DFT results

Crystal & Space group & System & Functional & Remark & Result & experimental value \\
\hline
Ti$_{3}$Al$_{3}$C$_{5}$ & P6$_{3}$/mmc, No. 194 & - & GGA-PBEsol & - & K$_{0}$ 212 GPa & - \\
InGa$_{3}$Se$_{4}$ & P3m1, No. 156 & -1.5% biaxial strain parallel to (0001), zero out-of-plane strain & PBE+D3(BJ) & - & calculated energy gap 0.81 eV & - \\
CoPtNi$_{2}$Si$_{4}$ & Pm, No. 6 & - & LDA & - & density of states within about 0.2 eV of the Fermi energy 0.266 states/eV per atom & - \\
In$_{4}$Se$_{3}$S & Pm$\bar{3}$m, No. 221 & uniaxial [111] strain of +3%, laterally clamped & LDA & doubtful & strain energy E$_{s}$ 4.993 meV per atom & - \\
Mg4Sb2O9 & P-3c1 & - & GGA-PBE & doubtful & m$_{h}$* (harmonic average over directions) 2.600 m_0 & - \\
K2NiF4-type Sr$_{2}$RuO$_{4}$ & - & ε$_{biax}$ = -2.4% in the (001) plane & SevenNet-l3i5 (machine-learned potential) & - & V/N 13.7 A^3/atom & unstrained Sr2RuO4 (I4/mmm): volume 13.64 Å³/atom (diffraction) \\
SiO$_{2}$ & P6$_{2}$22, No. 180 & - & PBE+D2 & - & calculated energy gap 5.57 eV & SiO2 (amorphous, fused silica): band gap 9.0 eV (298 K) \\
LiGa & Fd-3m & - & LDA & - & V/N 14.0 A^3/atom & volume 14.54 Å³/atom (diffraction) \\
NaSnClBr$_{2}$ & P4/mmm, No. 123 & - & LDA & - & CBM effective mass 0.10 m_0 & - \\
hcp Li & P63/mmc & - & PET-MAD-S 1.6 (machine-learned potential) & - & V/N 21.1 A^3/atom & volume 21.34 Å³/atom (78 K, diffraction) \\
Pb$_{2}$ZrTiO$_{6}$ & Amm2, No. 38 & ε$_{biax}$ = +3% in the (001) plane & GGA-PBEsol & - & distance from Pb to its farthest first-shell neighbor 2.704 Å; lattice strain Δd/d$_{0}$ of the (001) planes -2.486 % & - \\
NaSnP & P4/nmm, No. 129 & keeping the NaZnP lattice & GGA-PBEsol & - & density of states within about 0.2 eV of the Fermi energy 0.661 states/eV per atom & - \\
B6Co12Tm & #166 & - & GGA-PBE & - & ΔH$_{f}$ -0.35 eV atom⁻¹ & - \\
Al$_{3}$Mn & Pm$\bar{3}$m, No. 221 & - & GGA-PBEsol & - & second-order elastic constant C$_{12}$ 80.50 GPa; second-order elastic constant C$_{44}$ 81.25 GPa; maximum local spin moment 2.039 μB; Poisson's ratio (Hill) 0.253; longitudinal sound speed in the polycrystalline material 7.185 km s⁻¹; transverse elastic wave velocity in the polycrystal 4.134 km s⁻¹ & - \\
FeTaS$_{2}$Te$_{2}$ & P$\bar{6}$m2, No. 187 & - & GGA-PBE & - & magnetization M 0.26 μB/atom & - \\
LiMn3O8Y & #156 & - & PBE+U & - & cell length a 5.815 Å; c-axis length 4.929 Å & - \\
karrooite (MgTi2O5) & Cmcm & at 6 GPa & LDA+U & - & calculated energy gap 3.46 eV & MgTi2O5 (pseudobrookite, Cmcm) at ambient pressure: band gap 3.4 eV \\
GeSiO4 & F-43m & - & RPBE & - & V/N 19.9 A^3/atom & - \\
TaGeSi & Fdd2, No. 43 & - & GGA-PBEsol & - & density of states within about 0.2 eV of the Fermi energy 0.356 states/eV per atom & - \\
LaBi$_{2}$FeO$_{6}$ & R3, No. 146 & under 20 GPa & HSE06 & - & magnetization M 0.50 μB/atom & - \\
Rb$_{2}$NiTe$_{2}$ & Immm, No. 71 & +4.5% [100]/[010] shear strain & PET-MAD-S 1.6 (machine-learned potential) & without LO-TO splitting & highest-frequency Γ mode without LO–TO splitting 248 cm-1 & - \\
CoPd & Pmmn, No. 59 & ε$_{biax}$ = -0.75% in the (010) plane & GGA-PBEsol & - & cell length a 2.617 Å; lattice constant b 3.586 Å; c-axis length 5.384 Å; D$_{calc}$ 10.87 g/cm3; average nearest-neighbor distance 2.503 Å; minimum first-shell coordination distance d$_{min}$ of Co 2.502 Å & - \\
GaAl$_{3}$N$_{4}$ & P$\bar{4}$3m, No. 215 & ε$_{biax}$ = -1.6% in the (001) plane & GGA-PBEsol & - & min. optical phonon freq. at Γ (imag. as negative) 242.8 cm-1; orientationally averaged electronic relative permittivity ε$_{r}$,∞ 4.873; long-wavelength refractive index n$_{∞}$ averaged over polarisation directions 2.208; optical anisotropy Δn (n$_{e}$ − n$_{o}$) 0.002 & - \\
marcasite-type OsP2 & Pnnm & - & GGA-PBEsol & - & cell length a 5.095 Å; lattice constant b 5.888 Å; c-axis length 2.911 Å; D$_{calc}$ 9.591 g/cm3; average nearest-neighbor distance 2.275 Å; minimum first-shell coordination distance d$_{min}$ of Os 2.339 Å & a = 5.101, b = 5.902, c = 2.918 Å (on the paper's own axes), density 9.47 g/cm³ (orthorhombic) \\